Computed values

When PbSi₇C₂Ge₆ (Imm2) (+1.6% uniaxial strain parallel to [001]) is calculated with HSE06, the calculated band-gap energy is 0.00 eV.
When PbGe₂Si₃N₈ (R-3m) is calculated with PBEsol, the harmonic average of the effective mass of holes over crystal directions is 0.935 m_0, the Voigt–Reuss–Hill shear modulus is 162.7 GPa, the modulus of elasticity (Hill average) is 393.0 GPa, the elastic constant C11 is 478.4 GPa and the elastic constant C12 is 122.6 GPa.
When BaRhSnGe₂ (I4mm) (at the lattice parameters of BaNiSnGe₂) is calculated with PBEsol, the ρ0λ along c is 16.94 10⁻¹⁶ Ω m².
We ran MN15-L on ordered Mg₀.₅Hg₀.₅Te (P3m1) and found that its calculated band-gap energy is 0.61 eV.
We ran r2SCAN on ordered Cs₁.₅Rb₀.₅Te (P-4m2) and found that its lowest optical phonon frequency at Γ (imaginary shown as negative) is 37.01 cm⁻¹, its mean high-frequency relative permittivity is 3.273, its long-wavelength index of refraction (isotropic average) is 1.809 and its refractive index difference ne − no is 0.001.
When rosiaite-type MnSb₂O₆ is calculated with rMS-RPBEl, the maximum atom-resolved spin moment is 4.610 μB. As measured, MnSb2O6 (P321) has an ordered moment of 4.6 μB (for Mn, at 2.6 K, by neutron diffraction, on a powder).
When AlSn₃C₃N (Pm) is calculated with LAK, the harmonic average of the effective mass of holes over crystal directions is 0.391 m_0.
When Ir₅Si (Cmmm) is calculated with PET-OMat-S (machine-learned potential), the average volume per atom is 14.2 Å³ per atom.
We ran HSE06+D3 on Bi2OS2 (P4/nmm) (+2.25% shear strain between [001] and [100]) (remark: without LO-TO splitting) and found that its top zone-centre optical mode is 497 cm⁻¹.
When MgO2 (Immm) is calculated with MACE-MPA-0 (machine-learned potential), the average volume per atom is 9.9 Å³ per atom.
When MgS (R3m) is calculated with PBEsol, the average volume per atom is 22.6 Å³ per atom. In experiments on MgS (Fm-3m), the volume is 17.61 Å³/atom (diffraction).
We ran PBEsol+D3(BJ) on orthorhombic SiS₂ (+3% uniaxial strain parallel to [100]) (remark: doubtful: it relaxed to a cell whose proportions differ from the given one's by over 8%) and found that its calculated band-gap energy is 2.47 eV.
When IrGe₂ (Fm-3m) is calculated with PBEsol, the free-carrier plasma energy averaged over all directions is 6.224 eV, the product of resistivity and electron mean free path, averaged over directions is 10.83 10⁻¹⁶ Ω m², the ν (Hill average) is 0.423, the polycrystalline longitudinal sound velocity is 4.194 km s⁻¹, the S-wave velocity of the polycrystalline material is 1.535 km s⁻¹ and the ΘD (elastic) is 201.1 K.
We ran mBJ on Cs₂HgSnTe₄ (I-42m) and found that its harmonic average of the effective mass of holes over crystal directions is 0.661 m_0.
When RaHfO₃ (Pm-3m) is calculated with PBEsol, the effective mass of electrons is 0.48 m_0.
We ran optB88-vdW on LiCd₂InTe₄ (I-42m) and found that its harmonic average of the effective mass of holes over crystal directions is 0.234 m_0, its Voigt–Reuss–Hill shear modulus is 12.32 GPa, its modulus of elasticity (Hill average) is 32.66 GPa, its elastic constant C11 is 40.49 GPa, its elastic constant C12 is 25.33 GPa and its elastic constant C13 is 26.49 GPa.
When antifluorite Li₂Te ((001) biaxial strain, ε = -1.5%) is calculated with PBEsol, the lowest optical phonon frequency at Γ (imaginary shown as negative) is 266.9 cm⁻¹, the mean high-frequency relative permittivity is 5.100, the long-wavelength index of refraction (isotropic average) is 2.258 and the refractive index difference ne − no is 0.013.
We ran HSE06 on Sc₂InN₃ (Immm) ((010) biaxial strain, ε = -0.8%) and found that its calculated smallest direct gap is 2.966 eV.
When MnCuZn6 (P4/mmm) (+1% biaxial strain in the (001) plane) is calculated with HSE06, the average volume per atom is 14.5 Å³ per atom.
We ran PET-OMat-S (machine-learned potential) on LiTaRuSi (F-43m) and found that its enthalpy of formation is -0.50 eV per atom.
We ran HSE12s on Sc2Zr2SiGe3As4 (Fmm2) and found that its calculated band-gap energy is 0.00 eV.
When TiW (P4/nmm) is calculated with r2SCAN (remark: without LO-TO splitting), the top zone-centre optical mode is 272 cm⁻¹.
We ran LAK on Sc₂IrAg (Fm-3m) and found that its D(E) averaged from about 0.2 eV below to about 0.2 eV above EF is 0.537 states/eV per atom and its Fermi-surface average of vF is 4.937 10⁵ m/s.
When ordered Ba₀.₅Ca₀.₅Se (R-3m) is calculated with HSE06, the average volume per atom is 31.1 Å³ per atom.